Within r²SCAN, HAlO2 [Pa-3, no. 205] (+2.4% strain applied along the [001] axis) is found to have a mean electron mass of 0.38 electron masses.

Within LDA, Hf3Nb3C4 [P3m1, no. 156] (remark: doubtful: it includes the strain energy of another functional's geometry) is found to have an energy of formation of -0.6 eV per atom.

In the lab, unstrained CsNbWO6 (alloy, Fd-3m) shows a band gap of 3.5 eV (diffuse reflectance). Within GGA-PBEsol, CsNbWO6 [Imma] (+3% biaxial strain in the (100) plane) is found to have a theoretical band gap of 2.7 eV.

GeSi4C5 [I-4m2, no. 119] (+2.4% biaxial strain in (001), no Poisson relaxation) was studied in PBE+D3(BJ), where its theoretical band gap equals 1.4 eV.

Within vdW-DF-cx, a sheet of VSnTe4 (remark: doubtful: it includes the strain energy of another functional's geometry) is found to have an energy of formation of 0.0 eV per atom.

Sr2TiSnO6 [I4/m, no. 87] (+2% strain applied along the [110] axis) was studied in rigid-ion Morse (force field) (remark: doubtful), where its energy relative to the unstrained cell equals 2.955 meV/atom and its uniaxial stress, positive in tension equals 3.619 GPa.

Cr2Al4O9 [Pbam, no. 55] was studied in PBE+U, where its energy of formation equals -2.9 eV per atom.

Within TPSS, WGeSi [I4mm] (-2% biaxial strain in the (001) plane) is found to have a density of states within about 0.2 eV of the Fermi level of 0.167 states/eV per atom and a mean Fermi velocity of 5.217 10⁵ m/s.